Simulation summary

- ordered Ge0.75Si0.25O2 (P2, no. 3), biaxially strained by -0.5% in the (001) plane: DFT (r2SCAN) (remark: doubtful) hole mass (harmonic mean over directions) 1.030 m_e
- TaW2ReS8 (Pmm2, no. 25): rev-vdW-DF2 (remark: doubtful: it includes the strain energy of another functional's geometry) energy of formation -0.95 eV/atom
- TlSnF3 (Pm-3m, no. 221): SevenNet-l3i5 (machine-learned potential) volume 21.0 Å³/atom
- Fe13Mn3 (P4/mmm, no. 123): AM05 density of states within about 0.4 eV of the Fermi level 1.145 states/eV per atom, spin polarisation near the Fermi level 43.58 %, largest spin moment on one atom 2.240 μB
- orthorhombic SiSe2 (Ibam), -0.5% biaxial strain in the (100) plane: SevenNet-0+D3(BJ) (machine-learned potential) (remark: doubtful: it relaxed to a cell whose proportions differ from the given one's by over 8%) energy relative to the unstrained cell 0.157 meV/atom, mean in-plane stress, positive in tension -0.188 GPa
- Al2SiO5 (C2/c, no. 15): MACE-MPA-0 (machine-learned potential) energy relative to the Pnma structure 97.94 meV/atom
- PtBi2 (P31m), +2.4% biaxial strain in the (0001) plane: DFT (PBE) density of states within about 0.2 eV of the Fermi level 0.500 states/eV per atom, mean in-plane stress, positive in tension 1.843 GPa
- Ti5Nb2N7 (C2/m, no. 12): DFT (PBE) energy of formation -1.51 eV/atom
- ordered Ta0.5Nb0.5P (Cm, no. 8): rev-vdW-DF2 density of states within about 0.4 eV of the Fermi level 0.234 states/eV per atom
- Mg2Zn3S4Se (R3m): DFT (PBE) hole mass (harmonic mean over directions) 0.433 m_e
- WTaSe3Te (P3m1), -2.4% uniaxial strain along [11-20]: DFT (LDA) density of states within about 0.2 eV of the Fermi level 0.679 states/eV per atom, energy relative to the unstrained cell 4.495 meV/atom, uniaxial stress, positive in tension -2.305 GPa
- RbKBrI (P4/mmm, no. 123), biaxially strained by +3.6% in the (001) plane: GW (G₀W₀@PBE) theoretical band gap 6.11 eV
- RbH (P6_3/mmc, no. 194): DFT (PBE) density 2.172 g/cm³, mean distance to the nearest neighbour 2.909 Å, lattice constant a 5.039 Å, lattice constant c 6.011 Å, mean distance from the H site to its 5 nearest neighbours 2.948 Å; vs experimental value: RbH (rock salt, Fm-3m): density 2.6 g/cm³ (direct determination)
- LuYAl2O6 (R32, no. 155): HSE06@PBE theoretical band gap 7.08 eV
- SnReO5 (Amm2, no. 38): DFT (PBEsol) volume 13.9 Å³/atom
- ordered Mg0.5Zn0.5O (R-3m, no. 166), biaxially strained by -1% in the (0001) plane: RPBE mean electron mass 0.27 m_e
- hexagonal close-packed Tc, uniaxially strained by -1.2% along [1-100]: DFT (PBEsol) lattice constant a 2.702 Å, lattice constant c 4.365 Å, density 11.68 g/cm³, mean distance to the nearest neighbour 2.683 Å, shortest distance from Tc to its first shell of neighbours 2.683 Å, longest distance from Tc to its first shell of neighbours 2.737 Å; vs experimental value: unstrained Tc (hcp, P63/mmc): a = 2.735, c = 4.388 Å (298 K), density 11400 kg/m³
- GaSe, two-dimensional crystal: DFT (PBEsol) theoretical band gap 2.11 eV
- w-BN (P63mc), +3% uniaxial strain along [11-20], other dimensions held: GW (G₀W₀@PBE) theoretical smallest direct gap 9.803 eV; vs experimental value: BN (hexagonal layered, P63/mmc): smallest direct gap 6.36 eV (film, 300 K, photocurrent excitation spectroscopy)
- Sr4Co2O7 (Cmce): DFT (r2SCAN) net moment 0.31 μB/atom
- MoReSe4 (P-6m2, no. 187): PET-OMat-S (machine-learned potential) (remark: doubtful: it includes the strain energy of another functional's geometry) energy of formation -0.37 eV/atom
- demicheleite-(Br) (BiSBr): revPBE+D3(BJ) theoretical band gap 1.91 eV; vs experimental value: optical gap 1.96 eV (optical absorption)
- ZnGaAlO4 (Imma, no. 74), ε_biax = +2.4% in the (001) plane, all other strains zero: DFT (PBEsol) mean electron mass 0.27 m_e
- BiSbS3 (R3m, no. 160): SevenNet-l3i5+D3(BJ) (machine-learned potential) bulk modulus 42 GPa